| crystal | space group | system | measured | functional | remark | result |
|---|---|---|---|---|---|---|
| tetragonal LaNi2B2 | I4/mmm | spin-paired calculation | - | r2SCAN | - | volume per atom 13.4 Å^3/atom |
| tetragonal Sr2MgIrO6 | I4/m | - | - | r2SCAN | - | crystal density 6.60 g cm⁻³; formation energy ΔEcp relative to the most competing phases -74 meV per atom; crystal binding energy relative to isolated atoms 5.27 eV/atom |
| tetragonal YTiGe | I4/mmm | - | - | PBE | - | formation energy per atom -0.69 eV/atom |
| CeYb3ThO5 | R3m | - | - | r2SCAN+U | - | crystal density 10.77 g cm⁻³; formation energy ΔEcp relative to the most competing phases 137 meV per atom; electronic DOS g(EF) 0.27 per eV per atom |
| tetragonal Rb2NaAgTe2 | P-4m2 | - | - | PBE | - | volume per atom 35.5 Å^3/atom |
| In2SbAs | I-42d | - | - | r2SCAN with spin-orbit coupling | - | r²SCAN conduction-band-edge Rashba constant 0.01 eV Å; valley splitting energy at the top of the valence band with the r2SCAN meta-GGA 0.000 meV |
| orthorhombic CsAcHgTe3 | Cmcm | - | - | mBJ | - | calculated minimum direct gap minus fundamental gap with the modified Becke–Johnson potential 0.00 eV |
| trigonal ZrPb8S | P3m1 | - | - | r2SCAN | - | volume per atom 28.8 Å^3/atom |
| Ta6Co7 | R-3m | - | - | PBE | - | G 105.4 GPa; modulus of elasticity in tension 275 GPa |
| monoclinic Ca(HSO4)2·H2O | P2/c | - | - | r2SCAN+rVV10 | - | formation energy per atom -1.65 eV/atom |
| monoclinic CdS2O7 | P21/c | - | - | r2SCANh | - | formation energy per atom -1.42 eV/atom |
| monoclinic MnFe2GaO4(OH)4 | P21 | - | - | r2SCAN | - | volume per atom 8.2 Å^3/atom |
| hexagonal U3Hf9Re2 | P63/mmc | - | - | r2SCAN | the magnetic order is undecided | net magnetic moment μ 0.41 μ_B/atom |
| La2CuTiO6 | P-1 | - | - | r2SCAN | - | crystal density 6.52 g cm⁻³; formation energy ΔEcp relative to the most competing phases 21 meV per atom; crystal binding energy relative to isolated atoms 6.42 eV/atom |
| orthorhombic KLaF4 | Pnma | - | - | r2SCAN0 | - | net magnetic moment μ 0.00 μ_B/atom |
| tetragonal ThNi8BeSi4 | I4/mcm | - | - | r2SCAN | - | formation energy per atom -0.65 eV/atom |
| VMnNi2Sb2 | P21/m | - | - | r2SCAN+rVV10 | - | crystal density 8.01 g cm⁻³; formation energy ΔEcp relative to the most competing phases 148 meV per atom; crystal binding energy relative to isolated atoms 4.15 eV/atom; electronic DOS g(EF) 0.38 per eV per atom |
| cubic TiMnIr2 | Fm-3m | - | - | r2SCAN | - | volume per atom 14.5 Å^3/atom |
| rhombohedral Nb2MnCo2Ga | R-3m | transition: Curie | - | r2SCAN linear response | - | paramagnetic Curie temperature θp from linear-response theory 418 K |
| triclinic ordered CsHgI2.5Br0.5 | P1 | - | - | r2SCAN | - | volume per atom 50.0 Å^3/atom |
| triclinic Cs3NiO2(O2)2 | P1 | - | - | r2SCAN+U | - | crystal density 4.03 g cm⁻³; formation energy ΔEcp relative to the most competing phases 9 meV per atom |
| Li2MgSn | P63/mmc | - | - | PBE | - | volume per atom 21.9 Å^3/atom |
| tetragonal CaCo4As3 | P4/mmm | - | - | r2SCAN | - | formation energy per atom -0.34 eV/atom |
| trigonal Cs2ThF6 | P-3 | - | - | HSE06 | - | net magnetic moment μ 0.00 μ_B/atom |
| triclinic AgPbF8 | P-1 | - | - | HSE06 | - | formation energy per atom -1.24 eV/atom |
| cubic ordered CsIn0.5Ga0.5Br3 | Fm-3m | - | - | HSE06 | - | calculated direct gap Eg^dir 1.39 eV |
| monoclinic Cs3Co2O5 | Cm | - | - | r2SCAN+U | - | volume per atom 20.4 Å^3/atom |
| orthorhombic BaGe2 | Pnma | - | - | r2SCAN | - | net magnetic moment μ 0.00 μ_B/atom |
| monoclinic TlAgP2S6 | C2 | - | - | r2SCAN+rVV10 | - | net magnetic moment μ 0.00 μ_B/atom |
| rhombohedral AgYbO2 | R-3m | - | volume 14.95 Å³/atom (diffraction) | r2SCAN | - | volume per atom 15.8 Å^3/atom |
| monoclinic CsAgCoF5 | C2/c | - | - | r2SCAN | - | volume per atom 16.7 Å^3/atom |
| monoclinic Eu2SiO4 | C2/m | - | - | r2SCAN | - | bulk modulus B 105 GPa |